DFT results

- rock-salt SrO (Fm-3m): PET-MAD-S 1.6 (machine-learned potential) V/N 17.2 Å³/atom; vs experiment: volume = 17.01 Å³/atom (diffraction)
- AgAuNi2 (C2/m), ferromagnetic: PBE V/N 14.5 Å³/atom